- (100) tetragonal Tl$_{2}$FrCl$_{3}$ surface in I4/mmm, No. 139, 7.0 Å thick film: N12-SX computed direct band gap 3.758 eV
- orthorhombic NiNbB$_{2}$ in Pnma, No. 62, aluminum on the nickel site, 12.5% Al-doped: r2SCAN+SOC electronic DOS in a window of about ±0.4 eV centered on the Fermi energy 0.347 states/eV per atom
- CeRh2Ge2 in I4/mmm, No. 139, (100) face, 4.1 Å slab: LDA+SOC (remark: doubtful: it includes the strain energy of another functional's geometry) E$_{surf}$ 1.70 J m⁻²
- Sn3Ge5 in Pmm2, Bi substituting for Sn (site 1 of 3), 1 in 12: HISS electronic DOS in a window of about ±0.4 eV centered on the Fermi energy 0.156 states/eV per atom
- TlCuS in P4/nmm, sheet, 2 layers: MVS E$_{vac}$ − E$_{VBM}$ 3.52 eV
- rhombohedral SnTiPb$_{2}$O$_{6}$ in R3, No. 146, neutral lead vacancy (site 2 of 2), 30-atom host supercell: r²SCAN average nearest-neighbor outward relaxation at the defect site 0.127 Å, max. displacement of host atoms 1.264 Å
- tetragonal FeMnTi$_{2}$ in P4/mmm, No. 123: PBEsol enthalpy of formation -0.39 eV atom⁻¹
- Heusler AlCo$_{2}$Ta, indium on the tantalum site, 1-in-8 replacement: r2SCAN+rVV10 electronic DOS in a window of about ±0.4 eV centered on the Fermi energy 0.246 states/eV per atom, spin polarisation near the Fermi level 87.24 %, net spin magnetisation per cell 14 μB, maximum local spin moment 1.143 μB
- trigonal AlCuPdY$_{3}$Mg$_{3}$ in P3, No. 143, neutral palladium-on-yttrium antisite, 27-atom host supercell: PBEsol electronic DOS in a window of about ±0.4 eV centered on the Fermi energy 0.701 states/eV per atom
- Ca2LaRuO6 in R-3, Fe substituting for Ru, 1 in 4: PBEsol+SOC (remark: doubtful: the moment doesn't fit the electron count, so bands are partly filled on this k-mesh) net spin magnetisation per cell 11.86 μB, maximum local spin moment 2.398 μB, largest single-atom μ$_{orb}$ (magnitude) 0.034 μB
- monoclinic ordered Zn$_{0.2}$Cd$_{0.4}$Hg$_{0.4}$Se$_{0.4}$Te$_{0.6}$ in Cm, No. 8: HSE06 formation energy referenced to the Cm phases of Cd$_{3}$Hg$_{2}$Se$_{2}$Te$_{3}$ and Zn$_{3}$Hg$_{2}$Se$_{2}$Te$_{3}$ 3.264 meV/atom
- rhombohedral WIr$_{3}$ZrHf in R3m, No. 160: r²SCAN electronic DOS in a window of about ±0.4 eV centered on the Fermi energy 0.716 states/eV per atom, modulus of rigidity (Hill average) 118.7 GPa, Young's modulus E in the Hill approximation 308.7 GPa, Poisson's ratio (Voigt–Reuss–Hill average) 0.300, longitudinal sound speed in the polycrystalline material 4.985 km s⁻¹, v$_{t}$ (polycrystal) 2.664 km s⁻¹
- NaTlO2 in I41/amd, (101) surface, 8.5 Å film: r2SCAN+rVV10 E$_{vac}$ − E$_{VBM}$ 4.90 eV
- V2AuS4 in Imm2, (110) surface, 9.2 Å film: HSE06 electronic DOS in a window of about ±0.2 eV centered on the Fermi energy 0.142 states/eV per atom
- (110) monoclinic Ga$_{2}$Ag$_{3}$Sr surface in C2/m, No. 12, 8.2 Å thick film: HSE06 (remark: doubtful: it includes the strain energy of another functional's geometry) E$_{surf}$ 0.84 J m⁻²
- tetragonal PdFe$_{3}$Ti$_{4}$ in P4/mmm, No. 123, neutral palladium vacancy, 32-atom simulation cell, with respect to the elemental phases: optB88-vdW (remark: doubtful: it includes the strain energy of another functional's geometry) energy of formation 1.53 eV
- rhombohedral Sn$_{4}$AgAu$_{2}$ in R$\bar{3}$m, No. 166: LDA electronic DOS in a window of about ±0.4 eV centered on the Fermi energy 0.411 states/eV per atom
- (11$\bar{2}$0) trigonal Y$_{2}$CF$_{2}$ surface in P$\bar{3}$m1, No. 164, 10.9 Å thick film: r2SCAN+D3(BJ) E$_{vac}$ − E$_{VBM}$ 3.09 eV
- Ca3Au2Zn2Sb4 in P-3m1, Mg substituting for Ca (12-fold site), 1 in 9: PBEsol substitution energy E$_{sub}$ 2.13 eV
- rhombohedral GaS (gallium(II) sulfide) in R$\bar{3}$m, No. 166, carbon on the sulfur site, 1-in-14 replacement: rSCAN computed maximum gap around the Fermi energy 1.442 eV, computed HOMO-LUMO energy gap ΔE$_{HL}$ 0.401 eV [experiment: GaS (3-layer polytype, R-3m): band gap = 2.55 eV (film, room-temperature photoluminescence)]
- monoclinic InSc$_{2}$Y$_{3}$N$_{6}$ in C2/m, No. 12, hafnium on the yttrium site (site 1 of 2), 1-in-9 replacement: HSE06 computed maximum gap around the Fermi energy 1.566 eV, computed HOMO-LUMO energy gap ΔE$_{HL}$ 0.000 eV
- vysotskite (palladium sulfide) in P4$_{2}$/m, No. 84, magnesium on the palladium site (site 2 of 3), 1-in-16 replacement: HSE06 substitution energy E$_{sub}$ -1.29 eV
- monoclinic Co$_{8}$MoNb$_{3}$ in Cm, No. 8, neutral niobium-on-cobalt antisite (site 6 of 6), 36-atom simulation cell, with respect to the elemental phases: r²SCAN (remark: doubtful: it includes the strain energy of another functional's geometry) energy of formation 0.18 eV
- α-ThSi2-type lanthanum digermanide in I4$_{1}$/amd, No. 141: r²SCAN electronic DOS in a window of about ±0.4 eV centered on the Fermi energy 0.430 states/eV per atom
- monoclinic PtRuO$_{4}$ in P2$_{1}$/c, No. 14, neutral boron at an interstitial site, 24-atom host supercell: PBEsol electronic DOS in a window of about ±0.4 eV centered on the Fermi energy 0.400 states/eV per atom
- (100) orthorhombic ordered AlP$_{0.5}$As$_{0.5}$ surface in Pmn2$_{1}$, No. 31, 9.8 Å thick film: PBEsol E$_{surf}$ 0.80 J m⁻²
- ZrMn4In in F-43m, Hf substituting for Zr, 1 in 4: PBEsol+DMFT largest lasting magnetic moment of any d shell in the paramagnetic regime 3.051 μB, maximum instantaneous local moment of a d shell 3.360 μB
- (100) tetragonal NiCoLaP$_{2}$ surface in I$\bar{4}$m2, No. 119, 5.7 Å thick film: HSE12 electronic DOS in a window of about ±0.2 eV centered on the Fermi energy 0.205 states/eV per atom, spin polarisation near the Fermi level 45.95 %
- (010) monoclinic ordered Mg$_{0.25}$Cd$_{0.75}$S$_{0.25}$Se$_{0.75}$ surface in Cm, No. 8, 10.6 Å thick film: HSEsol E$_{vac}$ − E$_{VBM}$ 6.51 eV
- (110) tetragonal InCuAg$_{4}$ surface in P4/mmm, No. 123, 8.4 Å thick film: r²SCAN electronic DOS in a window of about ±0.2 eV centered on the Fermi energy 0.367 states/eV per atom
- monoclinic ordered LiTa$_{2.5}$Nb$_{0.5}$O$_{8}$ in Pc, No. 7: PBEsol enthalpy of formation -2.82 eV atom⁻¹
- niobium gallium carbide MAX phase in P6$_{3}$/mmc, No. 194, platinum on the gallium site, 1-in-8 replacement: r²SCAN (remark: doubtful) substitution energy E$_{sub}$ 0.06 eV